Simulation summary

Within SCAN, OsHCl6 (C2/m) (at 2 GPa) is found to have a magnetic moment of 0.0 μB per atom.
Sr2Li2CoO2S2 (I4/mmm) (+1.5% uniaxial strain along [001]) was studied in LDA, where its magnetic moment equals 0.2 μB per atom.
Ti$_{2}$Rh (No. 139) (-1% biaxial strain in the (100) plane) was studied in r2SCAN, where its lattice constant c equals 9.708 Å, its density equals 7.323 g/cm³, its mean distance to the nearest neighbour equals 2.666 Å, its shortest distance from Rh to its first shell of neighbours equals 2.666 Å, its longest distance from Rh to its first shell of neighbours equals 2.666 Å and its strain normal to the (100) plane equals 0.777 %. In the lab, unstrained Ti2Rh (MoSi2 type, I4/mmm) shows a = 3.078, c = 9.882 Å. In the lab, unstrained Ti2Rh (phase not stated) shows a density of 6.76 g/cm³.
TlGe2Sb (I-42d) was studied in HISS, where its volume equals 29 Å³ per atom.
Within PET-OMat-S (machine-learned potential), Pb$_{7}$SnTe$_{8}$ (No. 123) (remark: without LO-TO splitting) is found to have a highest zone-center phonon of 100 cm⁻¹.
Within r2SCAN, CdMg$_{2}$S$_{2}$Se (No. 160) is found to have a volume of 25 Å³ per atom.
BaPd$_{2}$Au$_{4}$ (No. 139) was studied in PET-MAD-S 1.6 (machine-learned potential), where its lowest optical phonon at the zone centre (negative if imaginary) equals 43.37 cm⁻¹.
Within PET-OMAD-S (machine-learned potential), Cd$_{3}$HgS$_{2}$Te$_{2}$ (No. 160) is found to have a bulk modulus of 48 GPa.
Sr$_{4}$MgCdP$_{2}$As$_{2}$ (No. 6) was studied in r2SCAN, where its hole mass (harmonic mean over directions) equals 0.361 m_e.
Within r2SCAN+D3(BJ), BiSbO$_{4}$ (No. 88) is found to have a static dielectric constant of 33. Experimentally, BiSbO4 (C2/c) has a static permittivity of 19.3 (powder, microwave dielectric measurement).
Ti3Nb2Au (P4/mmm) was studied in HSE06 (remark: doubtful: it includes the strain energy of another functional's geometry), where its formation energy equals -0.1 eV per atom.
MgScIrNi (F-43m) was studied in LDA, where its formation energy equals -0.6 eV per atom.
Within r2SCAN, MgCd$_{2}$S$_{2}$Se (No. 119) is found to have a lattice constant a of 4.177 Å, a lattice constant c of 17.55 Å, a density of 4.255 g/cm³, a mean distance to the nearest neighbour of 2.522 Å, a shortest distance from Mg to its first shell of neighbours of 2.461 Å and a longest distance from Mg to its first shell of neighbours of 2.461 Å.
Al$_{2}$SiSe (No. 122) was studied in AK13, where its mean electronic relative permittivity equals 7.511 and its long-wavelength refractive index (mean over directions) equals 2.741.
Zr$_{2}$Pd$_{3}$Ag (No. 99) was studied in HSE06, where its calculated band gap equals 0.0 eV.
Ti$_{2}$WAl$_{3}$ (No. 65) was studied in r2SCAN (remark: without LO-TO splitting), where its highest zone-center phonon equals 343 cm⁻¹.